Calculated properties

With r2SCAN, we obtain for CuCo (R-3m) (remark: doubtful: it includes the strain energy of another functional's geometry) an energy relative to the P-6m2 phase of -6.60 meV atom⁻¹.

With PBE, we obtain for NaLiNb2O6 (R3) (+1.6% biaxial strain in the (11-20) plane, other dimensions held) an average nearest-neighbor distance ⟨dNN⟩ of 1.957 Å, a min. Na–1NN distance of 2.374 Å and a largest Na–ligand distance in the first coordination shell of 2.554 Å.

With revPBE, we obtain for TiMoRe2 (Fm-3m) (on the lattice of TiMoMn2) a calculated band gap Eg of 0.0 eV.

Calculations on a sheet of tin selenide (biaxially strained in plane by +3%) with PBEsol yield an elastic strain energy of 14.13 meV atom⁻¹ and an average in-plane stress (tensile positive) of 1.624 N/m.

With PBE, we obtain for Nb2HfPb3O9 (Cmmm) a D(E) averaged from about 0.4 eV below to about 0.4 eV above EF of 0.292 states/eV per atom.

Calculations on ordered Ge0.75Si0.25 (P3m1) with PBEsol (remark: without LO-TO splitting) yield a top zone-centre optical mode of 399 cm⁻¹.

With r2SCAN, we obtain for Ta3W2C5 (Immm) (+0.5% biaxial strain in the (001) plane) a D(E) averaged from about 0.2 eV below to about 0.2 eV above EF of 0.388 states/eV per atom.

Calculations on GeSi2C3 (P3m1) with MACE-MPA-0 (machine-learned potential) (remark: doubtful: it includes the strain energy of another functional's geometry) yield a ΔHf of 0.8 eV/atom.

Calculations on Sn2W2S7Se (Pm) with r2SCAN+D3(BJ) yield a ⟨d⟩ from the Sn site to its 6 NNs of 2.681 Å.

With PBE, we obtain for MnCdIn2Cl6 (R3) a direction-averaged hole mass mh (harmonic mean) of 1.364 m₀ and a largest local spin magnetic moment μ_spin of 4.296 μ_B.

With PET-OMat-S (machine-learned potential), we obtain for P-AlTi3C (remark: without LO-TO splitting) a top zone-centre optical mode of 699 cm⁻¹.

Calculations on ZnHgSSe (P3m1) with LAK yield a ΔHf of -0.5 eV/atom.

With r2SCAN, we obtain for Pd4Se (P-421c) (+1% isotropic strain within the (001) plane) an a-axis lattice constant of 5.330 Å, a lattice parameter c of 5.620 Å, a ρ of 10.49 g/cm³, an average nearest-neighbor distance ⟨dNN⟩ of 2.488 Å, a min. Pd–1NN distance of 2.488 Å and a largest Pd–ligand distance in the first coordination shell of 3.183 Å. In the lab, unstrained Pd4Se (P-421c) shows a = 5.23, c = 5.646 Å and a density of 10.74 g/cm³ (pycnometry).

With PBE, we obtain for rutile SnO2 (P42/mnm) (at 4 GPa) (remark: doubtful: the gap is so narrow that the bands may be inverted) an electron effective mass m* of 0.13 m₀. Experimentally, SnO2 (P42/mnm) at ambient pressure has an electron mass of 0.3 m_e (density-of-states).

With PET-OMat-S (machine-learned potential), we obtain for a sheet of GeNBr (remark: without LO-TO splitting) a top zone-centre optical mode of 795 cm⁻¹.

With PBEsol, we obtain for RuHfN2 (P4/mmm) a magnetic moment of 0.1 Bohr magnetons per atom.

Calculations on V3ScAs5 (P-62m) (6 GPa) with PBEsol yield a ΔV/V0 of -7.327 %.

With PBEsol, we obtain for Sc2GeSiO7 (Cm) (+1.6% biaxial strain in the (010) plane) a direction-averaged hole mass mh (harmonic mean) of 2.401 m₀.

With BLYP, we obtain for AlScYN3 (Imm2) (12 GPa) a volume of 11 Å³ per atom.

With r2SCAN, we obtain for V4SrCs2O12 (P4/mmm) (uniaxial strain ∥ [001]: +3%) an electron effective mass m* of 2.44 m₀.

Calculations on Hf2TiMoSi4 (Pmmm) (at 6 GPa) with PBE yield an a-axis lattice constant of 3.666 Å, a unit-cell parameter b of 4.487 Å, a lattice parameter c of 7.485 Å, a ρ of 8.270 g/cm³, an average nearest-neighbor distance ⟨dNN⟩ of 2.584 Å and a min. Si–1NN distance of 2.537 Å.

Calculations on InGaPAs (P3m1) (-2% uniaxial strain along [0001]) with PET-MAD-S 1.6 (machine-learned potential) yield an elastic strain energy of 4.139 meV atom⁻¹ and a uniaxial stress (tension positive) of -2.707 GPa.

With HSE06@PBE, we obtain for ZrLa4Si2O12 (R-3) (-1.6% isotropic strain within the (0001) plane) a calculated Eg (direct) of 6.244 eV.

With PBE, we obtain for In3Ga3Al2N8 (Cm) (-3% biaxial strain in the (100) plane) a volume of 12 Å³ per atom.